{"formula": "SnS2 (tin disulfide)", "sg": "I4/m, tetragonal", "xc": "HSE06@PBE", "calculated band gap E_g [eV]": 1.14, "experiment": "SnS2 (2H, P-3m1): band gap = 2.2 eV (indirect)"}
{"formula": "SrAsFeMnO6", "sg": "R3, rhombohedral", "xc": "PBE+U", "remark": "not the ground state", "calculated band gap E_g [eV]": 0.80}
{"formula": "MgZnSSe", "sg": "P3m1, trigonal", "case": "pressurized to 6 GPa", "xc": "HSE06@PBE", "calculated band gap E_g [eV]": 3.30}
{"formula": "GaAlAsP", "sg": "Pm", "case": "-4.5% uniaxial strain along [010], other dimensions held", "xc": "HSE06@PBE", "calculated band gap E_g [eV]": 1.44}
{"formula": "4H-germanium carbide", "xc": "HSE06@PBE", "calculated band gap E_g [eV]": 2.98}
{"formula": "ordered InP0.5Sb0.5", "sg": "R3m, rhombohedral", "case": "biaxial ε_∥ = +2%, (0001) plane", "xc": "r²SCAN", "calculated band gap E_g [eV]": 0.00}
{"formula": "Ca4ZnO5", "sg": "I4/mmm, tetragonal", "case": "[001] axis strained uniaxially by -0.8%", "xc": "GGA-PBE", "calculated band gap E_g [eV]": 2.50}
{"formula": "InAlO3", "sg": "R32", "xc": "HSE", "calculated band gap E_g [eV]": 4.21}
{"formula": "KLaRu2O6", "sg": "Amm2", "case": "+1.5% biaxial strain in the (001) plane", "xc": "GGA-PBEsol", "calculated band gap E_g [eV]": 0.00}
{"formula": "Se (selenium)", "sg": "P3221, trigonal", "xc": "rev-vdW-DF2", "calculated band gap E_g [eV]": 0.89, "experiment": "Se (hexagonal selenium, P3121): band gap = 1.8 eV (quoted experimental value)"}
{"formula": "ordered Ge0.75Si0.25O2", "sg": "Cmmm, orthorhombic", "xc": "GGA-PBE", "remark": "doubtful", "calculated band gap E_g [eV]": 1.87}
{"formula": "K2AgSb", "sg": "Cmcm, orthorhombic", "xc": "GGA-PBE", "calculated band gap E_g [eV]": 1.17}
{"formula": "Sn3S2Se4", "case": "sheet", "xc": "PBEsol+SOC", "calculated band gap E_g [eV]": 0.78}
{"formula": "Al3SbAs2", "sg": "P3m1, trigonal", "case": "under +2.25% shear between [11-20] and [1-100]", "xc": "HSE06@PBE", "calculated band gap E_g [eV]": 1.13}
{"formula": "AlB2N3", "sg": "C2/m", "xc": "HSE06@PBE", "calculated band gap E_g [eV]": 4.44}
{"formula": "ferroelectric LiNbO3", "sg": "R3c", "xc": "HSE06@PBE", "calculated band gap E_g [eV]": 5.46, "experiment": "band gap = 3.97 eV (optical absorption edge)"}
{"formula": "NaMnAs", "sg": "P4/nmm, tetragonal", "xc": "r²SCANh", "calculated band gap E_g [eV]": 1.61}
{"formula": "ZrMoS2", "sg": "Pmm2, orthorhombic", "xc": "HSEsol", "calculated band gap E_g [eV]": 0.00}
{"formula": "ordered Cd0.5Zn0.5O", "sg": "P3m1, trigonal", "case": "biaxial ε_∥ = +4.5%, (0001) plane", "xc": "r²SCAN", "calculated band gap E_g [eV]": 0.36}
{"formula": "ordered SnSe0.25Te0.75", "sg": "P4/mmm, tetragonal", "case": "biaxial ε_∥ = -1.5%, (001) plane", "xc": "HSE", "remark": "doubtful: the step to a band edge, which was taken from another method's bands, may not hold here", "calculated band gap E_g [eV]": 0.00}
{"formula": "CuInO3", "sg": "R3m", "case": "-0.8% uniaxial strain along [0001]", "xc": "GGA-PBEsol", "calculated band gap E_g [eV]": 0.00}
{"formula": "PbFCl-type zirconium oxysulfide", "xc": "HSE", "calculated band gap E_g [eV]": 1.63}
{"formula": "Cd2Re2O7", "sg": "Fd-3m, cubic", "xc": "r²SCAN", "calculated band gap E_g [eV]": 0.00, "experiment": "band gap = 0 eV (pyrochlore, a metal, no gap)"}
{"formula": "PbSnSSe", "sg": "Pmm2", "case": "-2.25% biaxial strain in the (001) plane", "xc": "r²SCAN", "calculated band gap E_g [eV]": 0.00}